Simulation summary

We ran DFT-HSE06 on Sc2W [I4/mmm, no. 139] and found that its atomic volume is 21.3 Å³/atom. When TiFe2Ga [Fm-3m] is calculated with DFT-r2SCAN (remark: doubtful), the atomic volume is 13.2 Å³/atom. In experiments on it, the volume is 12.54 Å³/atom (diffraction). When Fe2PtMnNi4 [P4/mmm, no. 123] is calculated with DFT (LDA), the atomic volume is 11.0 Å³/atom. We ran r2SCAN+D3(BJ) on C2HCl5 [Pnma, no. 62] (at 0.5 GPa) and found that its atomic volume is 20.2 Å³/atom. We ran DFT-PBEsol on CrMnCo4Al2 [P4/mmm, no. 123] and found that its atomic volume is 11.2 Å³/atom. When HfMn2Zn3 [P4/mmm] is calculated with DFT (LDA) (remark: not the ground state), the atomic volume is 13.5 Å³/atom. We ran DFT-PBEsol on TiCoNi4Al8 [P2/m, no. 10] and found that its atomic volume is 13.5 Å³/atom. We ran CHGNet 0.3.0+D3(BJ) (machine-learned potential) on AsH3 [Ama2] and found that its atomic volume is 11.0 Å³/atom. When C2HgN2 [I-42d, no. 122] (at 4 GPa) is calculated with rev-vdW-DF2, the atomic volume is 16.8 Å³/atom. Experiment gives C2HgN2 (I-42d) at ambient pressure a volume of 20.64 Å³/atom (diffraction). We ran SevenNet-0 (machine-learned potential) on Co2Ni2AgAl5 [P2/m, no. 10] (at 4 GPa) and found that its atomic volume is 12.5 Å³/atom. When C10H10O4S2 [P-1] (at 6 GPa) is calculated with HSE06+D3, the atomic volume is 8.1 Å³/atom. When C10H10O4S2 (P-1) at ambient pressure is measured, the volume is 10.29 Å³/atom (296 K, diffraction). When Tl2Se [P-3m1, no. 164] is calculated with DFT-PBEsol, the atomic volume is 30.9 Å³/atom. When NiAs-type MgS [P63/mmc] is calculated with PET-OMAD-S (machine-learned potential), the atomic volume is 17.5 Å³/atom. In the lab, MgS (Fm-3m) shows a volume of 17.61 Å³/atom (diffraction). When C3Si7 [Cm, no. 8] (+0.8% biaxial strain in the (001) plane) is calculated with GFN1-xTB (tight binding), the atomic volume is 15.1 Å³/atom. We ran DFT-PBEsol on L10 NiPd [P4/mmm] and found that its atomic volume is 12.6 Å³/atom. When N-Nb2O5 [C2/m, no. 12] (+3% biaxial strain in the (100) plane) is calculated with DFT-PBEsol, the atomic volume is 14.5 Å³/atom. In experiments on unstrained Nb2O5 (C2/c), the volume is 11.91 Å³/atom (diffraction). We ran DFT-HSE06 on WAu5 [Cmmm] and found that its atomic volume is 17.1 Å³/atom. When Sn4GeS4Se6 [P3m1] (+3.6% uniaxial strain along [0001]) is calculated with r2SCAN+D3(BJ), the atomic volume is 25.0 Å³/atom. We ran DFT-r2SCAN on RhCuAl4 [C2/m, no. 12] and found that its atomic volume is 14.0 Å³/atom. When Al3GaO4 [C2, no. 5] (+2% biaxial strain in the (001) plane) is calculated with DFT-PBEsol, the atomic volume is 13.3 Å³/atom. When Sr4Sn3Si [Pmm2] (+1.5% uniaxial strain along [001]) is calculated with DFT-PBEsol, the atomic volume is 32.3 Å³/atom. We ran rev-vdW-DF2 on PtSn2Nb2S10 [P-3m1, no. 164] (at 2 GPa) and found that its atomic volume is 19.7 Å³/atom. We ran DFT-r2SCAN on Ir2NiCuAl4 [Amm2, no. 38] and found that its atomic volume is 13.0 Å³/atom. When AuHg2GaSe3S [Cm, no. 8] is calculated with DFT-PBEsol, the atomic volume is 25.4 Å³/atom. When In5GaAs2Sb4 [Pm, no. 6] (-0.5% uniaxial strain along [010]) is calculated with DFT-PBEsol, the atomic volume is 25.1 Å³/atom. We ran BLYP on Y2AgCd [P4/mmm, no. 123] and found that its atomic volume is 25.9 Å³/atom. When In5GaN3As3 [P3m1, no. 156] (at 20 GPa) is calculated with DFT-r2SCAN, the atomic volume is 14.8 Å³/atom. When Sc2PAs [R-3m, no. 166] is calculated with DFT-PBEsol, the atomic volume is 19.0 Å³/atom. We ran DFT-HSE06 on CuAg4 [Immm, no. 71] and found that its atomic volume is 16.7 Å³/atom. When AgIn2AsSe2 [I-4m2, no. 119] is calculated with r2SCANh, the atomic volume is 28.0 Å³/atom. When Co2FeNiS6 [R3, no. 146] is calculated with SevenNet-l3i5 (machine-learned potential), the atomic volume is 14.2 Å³/atom. We ran DFT-HSE06 on Ni2PtAl3 [P3m1, no. 156] (+0.5% biaxial strain in the (10-10) plane) and found that its atomic volume is 13.5 Å³/atom.